{"compound": "Zn2PCl", "space_group": "P3m1", "system": "-2.4% biaxial strain in the (0001) plane", "method": "PBE+D3(BJ)", "volume [Å³ per atom]": 21.3}
{"compound": "Sc3LaB", "space_group": "Pm-3m", "method": "WC", "volume [Å³ per atom]": 22.2}
{"compound": "GeScSbSe2Te2", "space_group": "I-4m2", "system": "uniaxial strain ε = +2.4% along [001]", "method": "DFT-r2SCAN", "volume [Å³ per atom]": 28.6}
{"compound": "TiZr2HfO8", "space_group": "Amm2", "method": "DFT-PBEsol", "volume [Å³ per atom]": 10.7}
{"compound": "Ga2PSb", "space_group": "P3m1", "system": "(0001) plane strained biaxially by -2%", "method": "BLYP", "volume [Å³ per atom]": 26.4}
{"compound": "Ag2AuSn", "space_group": "P3m1", "method": "DFT (LDA)", "volume [Å³ per atom]": 18.4}
{"compound": "SnSi3CGe3", "space_group": "Cm", "method": "DFT-PBEsol", "volume [Å³ per atom]": 19.7}
{"compound": "SrHf7", "space_group": "Pmm2", "system": "+0.75% biaxial strain in the (001) plane", "method": "DFT-PBEsol", "volume [Å³ per atom]": 23.3}
{"compound": "ScLiBa2O4", "space_group": "P4/mmm", "system": "(001) plane strained biaxially by +0.5%", "method": "MACE-MPA-0 (machine-learned potential)", "volume [Å³ per atom]": 17.8}
{"compound": "NaAlGe", "space_group": "F-43m", "method": "DFT (LDA)", "volume [Å³ per atom]": 20.3, "observed": "NaAlGe (P4/nmm): volume 21.46 Å³/atom (diffraction)"}
{"compound": "Ga3PAsBi", "space_group": "Imm2", "method": "DFT-PBEsol", "volume [Å³ per atom]": 24.4}
{"compound": "YSc4N5", "space_group": "Immm", "system": "+3% biaxial strain in the (001) plane", "method": "DFT-PBE", "volume [Å³ per atom]": 12.7}
{"compound": "La2PdCoSi4", "space_group": "Amm2", "method": "PET-OMat-S (machine-learned potential)", "volume [Å³ per atom]": 19.0}
{"compound": "Ag3Cu3Sn2", "space_group": "Pm", "method": "PET-OMat-S (machine-learned potential)", "volume [Å³ per atom]": 17.1}
{"compound": "AlGaAsSb", "space_group": "P3m1", "method": "SCAN", "volume [Å³ per atom]": 26.1}
{"compound": "PtZrCa2O6", "space_group": "C2/m", "method": "DFT-PBEsol", "volume [Å³ per atom]": 11.9}
{"compound": "SnZnP2", "space_group": "Pmn21", "method": "SevenNet-0+D3(BJ) (machine-learned potential)", "volume [Å³ per atom]": 22.5}
{"compound": "Ga3PAs2", "space_group": "P3m1", "system": "at 4 GPa", "method": "DFT-PBE", "volume [Å³ per atom]": 21.5}
{"compound": "Cu4Ni", "space_group": "C2/m", "method": "DFT (LDA)", "volume [Å³ per atom]": 10.7}
{"compound": "MoReS4", "space_group": "P-6m2", "method": "PBE+D3(BJ)", "volume [Å³ per atom]": 17.0}
{"compound": "rocksalt ScN", "space_group": "Fm-3m", "method": "DFT-PBE", "volume [Å³ per atom]": 11.5, "observed": "volume 10.94 Å³/atom (diffraction)"}
{"compound": "vacancy-ordered double perovskite SnCs2I6", "method": "PET-MAD-S 1.6 (machine-learned potential)", "volume [Å³ per atom]": 44.9, "observed": "volume 43.67 Å³/atom (293 K, diffraction)"}
{"compound": "tetragonal TiPbO3", "method": "DFT-PBEsol", "volume [Å³ per atom]": 12.7, "observed": "volume 12.66 Å³/atom (90 K, diffraction)"}
{"compound": "MoW3O12", "space_group": "I4mm", "system": "uniaxial strain ε = +2% along [110]", "method": "DFT (LDA)", "volume [Å³ per atom]": 13.7}